Computed values

compound, symmetry, case, method, remark, theoretical VBM–CBM gap [eV], experiment
(110)-oriented Rh2PdZn3 surface, No. 123, 8.4 Å slab, hybrid DFT (HSE06), -, 0.00, -
CrAlSe3, No. 11, "freestanding sheet, 2-layer stack", HISS, -, 1.94, -
Ti4Ir3, No. 176, -, hybrid DFT (HSE06), -, 0.00, -
Zr2NiZn3, -, "(10-10) film, about 9 Å thick (on the ordered crystal's own axes), with Ag for the outermost Zn", hybrid DFT (HSE06), -, 0.00, -
(110)-oriented Sc3RhNi2 surface, No. 123, 4.4 Å slab, DFT (PBEsol), -, 0.00, -
Zr2Sc4CoBi2, No. 38, -, EV93, -, 0.00, -
Cs2MgSi, No. 63, -, DFT (r2SCAN), -, 0.59, -
(010)-oriented Cd4HgS4Se surface, No. 8, 6.2 Å slab, hybrid DFT (HSE06), -, 2.39, -
V3CrMn, No. 63, -, DFT (r2SCAN), -, 0.00, -
Hf3InP, Cmcm, -, hybrid DFT (HSE06), -, 0.00, -
HoMn2Si2, I4/mmm, -, PBEsol+DMFT, 4f levels left out, 0.00, -
Cs2RbScF6, Fm-3m, "(110) surface, 9.9 Å film", DFT (r2SCAN), -, 6.33, -
(10-11)-oriented SrOs2O6 surface, No. 162, 3.4 Å slab, DFT (PBEsol), doubtful: the gap is so narrow that the bands may be crossed or inverted, 0.06, -
(100)-oriented RbMoPO5Cl surface, No. 129, 9.7 Å slab, hybrid DFT (HSE06), -, 2.59, -
vanadium (V), No. 223, "(001)-oriented surface, 4.1 Å slab", hybrid DFT (HSE06), -, 0.00, "bulk V (Im-3m): band gap = 0 eV (a metal, no gap)"
(001)-oriented BaIn4Ge2 surface, No. 136, 4.5 Å slab, hybrid DFT (HSE06), doubtful, 0.21, -
(110)-oriented Ti3Ni5 surface, No. 123, 6.5 Å slab, hybrid DFT (HSE06), -, 0.00, -
(110)-oriented NiCuAl2 surface, No. 123, 4.1 Å slab, hybrid DFT (HSE06), -, 0.00, -
DyPtSb, No. 216, -, HISS, -, 0.00, -
(100)-oriented Rh2AgGa2 surface, No. 127, 3.5 Å slab, hybrid DFT (HSE06), -, 0.00, -
Pd2AgCuIn, R3m, "(11-20) surface, 8.7 Å film", HSEsol, -, 0.00, -
(010)-oriented PbCdSnTe3 surface, No. 44, 12.6 Å slab, DFT (LDA), -, 0.00, -
Ca4Ga2Al, R-3m, "(10-11) surface, 13.1 Å film", DFT (PBEsol), -, 0.00, -
(100)-oriented Ca2MgNi2 surface, No. 71, 8.3 Å slab, vdW-DF-cx, -, 0.00, -
Na2TiO3, -, "(001) film, about 8 Å thick, with K for the outermost Na", HSEsol, -, 4.46, -
MgZn3Se2S2, No. 35, -, DFT (PBEsol), -, 1.73, -
Nb2Mo3Se10, No. 8, "freestanding sheet, 1L", HSEsol, -, 0.53, -
(010)-oriented Sr2ZnAl3 surface, No. 8, 11.7 Å slab, DFT (r2SCAN), -, 0.00, -
TaVPt4Ni2, No. 21, -, r2SCAN+rVV10, -, 0.00, -
Fe2Ni5, C2/c, -, hybrid DFT (HSE06), -, 0.00, -
FeNi4Al3, No. 65, -, hybrid DFT (HSE06), not the ground state, 0.00, -
(001)-oriented MgLa2 surface, No. 63, 8.6 Å slab, DFT (PBEsol), -, 0.00, -